DFT results

According to r2SCAN+U, KNiO2 (Pmmn, No. 59) has a calculated E_g (direct) of 1.15 eV.
At the LDA with spin-orbit coupling in second variation level, F7Mn2W (C2/m, No. 12) shows an anisotropy constant K in LDA of 4.48 MJ/m³, an anisotropy energy per magnetic atom in LDA of 1.448 meV and a LDA orbital moment m_L at the site with the largest local moment of 0.014 μB.
According to DFT-HSE06, Al2C5Na2Si3 (R3m, No. 160) has a net magnetic moment μ of 0.00 Bohr magnetons per atom.
At the DFT-r2SCAN level, Ag2AsO6Ru (P-1, No. 2) shows a formation energy of -0.88 eV/atom.
At the r2SCAN+rVV10 level, CClTh (C2/m, No. 12) shows an energy above the convex hull of competing phases of -73 meV atom⁻¹.
According to DFT-r2SCAN, Ni3Fe2Te2O12 (C2) has a theoretical density of 6.30 g/cm³, an energy above the convex hull of competing phases of 70 meV atom⁻¹ and a cohesive energy of 4.48 eV/atom.
At the DFT-r2SCAN level, Ba3O8TaV (P-3, No. 147) (gap: HSE06, wavelength: 589, thickness: 500) shows a calculated Kane energy parameter of the lowest vertical band-to-band transition of 0.00 eV.
According to r2SCANh, rhombohedral ZnIn2S4 (R3m) has a calculated VBM–CBM gap of 1.09 eV. In the lab, it shows a band gap of 2.99 eV (single crystal, 91 K, optical absorption).
According to DFT-r2SCAN, ordered Sc0.75Al0.25N (Cmmm, No. 65) has a volume per atom of 10.7 A^3/atom.
At the DFT-PBE level, ZrCu (Pm-3m) shows a formation energy of -0.12 eV/atom.
At the DFT-r2SCAN level, Gd2HfO5 (Cmcm, No. 63) shows a formation energy of -3.73 eV/atom.
According to DFT-r2SCAN, beryllium arsenide (Be3As2) (P4_2/nmc, No. 137) has a calculated E_g (direct) of 1.00 eV.
At the DFT-PBE level, PS3Tl (Immm, No. 71) shows a volume per atom of 27.6 A^3/atom. Measurements on PS3Tl (Immm) find a volume of 24.65 Å³/atom (diffraction).
At the r2SCAN+rVV10 level, Cl6CrSr2 (C2/m, No. 12) shows a maximum local magnetic moment of 3.40 μB, a net magnetization of 0.00 T and an energy of the lowest non-ferromagnetic order relative to the ferromagnetic state of -4 meV per magnetic atom.
According to DFT-r2SCAN, K2Mn3S4 (C222, No. 21) has a maximum local magnetic moment of 4.06 μB and a net magnetization of 0.28 T.
At the DFT-r2SCAN level, Li2N7Zr5 (R3m, No. 160) shows a volume per atom of 11.6 A^3/atom.
At the r2SCAN+rVV10 level, LiNiSe2 (P-3m1, No. 164) shows a formation energy of -0.69 eV/atom.
According to DFT-r2SCAN, B4MoTi2 (Pmm2, No. 25) has a volume per atom of 9.5 A^3/atom.
According to r2SCANh, SrTiO3 (R-3) has a volume per atom of 13.1 A^3/atom. In experiments on SrTiO3 (Pm-3m), the volume is 11.91 Å³/atom (diffraction).
At the DFT-r2SCAN level, barium fluoride (BaF2) (P4/nmm, No. 129) shows a volume per atom of 18.1 A^3/atom. When BaF2 (Fm-3m) is measured, the volume is 19.86 Å³/atom (diffraction).
According to r2SCAN+rVV10, AgF4Ru (P2_1/c, No. 14) (remark: the magnetic order is undecided) has a maximum local magnetic moment of 0.61 μB, a net magnetization of 0.15 T and an energy of the lowest non-ferromagnetic order relative to the ferromagnetic state of 0.0 meV per magnetic atom.
According to PBEsol+DMFT at 600 K, paramagnetic, Cu2ZnO3 (I-4m2) (double counting: following, kelvin: 600) has a maximum single-axis long-lived local moment of the paramagnetic phase from DMFT of 0.8 μB and a maximum root-mean-square z component of the instantaneous local moment in DMFT of 0.94 μB.
At the PBEsol+DMFT at 600 K level, manganese monofluoride (MnF) (R-3m, No. 166) (double counting: following, kelvin: 600) shows a proportion of states on the magnetic ions at the poorer edge of the DMFT band gap, defined as 0 if the gap is absent or set by a broad band of 0.0 %.
According to DFT-r2SCAN, Gd2Sb4Zn (P-4m2, No. 115) has a formation energy of -0.79 eV/atom.
At the DFT-PBE level, half-Heusler NbIrGe (F-43m) shows a net magnetic moment μ of 0.00 Bohr magnetons per atom.
At the r2SCAN+U level, V2O3F (Pc) shows a volume per atom of 10.3 A^3/atom.
According to r2SCAN+U, F5FeMn2O (P-42_1m, No. 113) has a maximum local magnetic moment of 4.24 μB, a net magnetization of 0.00 T and an energy of the lowest non-ferromagnetic order relative to the ferromagnetic state of -81.9 meV per magnetic atom.
At the HSEsol level, Ba2Ge5S12 (P1, No. 1) shows a net magnetic moment μ of 0.00 Bohr magnetons per atom.
At the r2SCANh level, B2La3N4 (Immm, No. 71) shows a formation energy of -1.53 eV/atom.
At the r2SCAN+rVV10 level, vanadium dioxyfluoride (VO2F) (P2_1/c, No. 14) (remark: without LO-TO splitting) shows a highest-frequency Γ mode without LO–TO splitting of 1026 cm⁻¹.
According to DD-r2SCANH with spin-orbit coupling, RbCaAs (P4/nmm) has a DD-r2SCANH minimum direct gap minus fundamental gap of 0.16 eV.
At the r2SCAN+U level, LaMnO4 (I41/amd) shows a calculated E_g (direct) of 1.83 eV.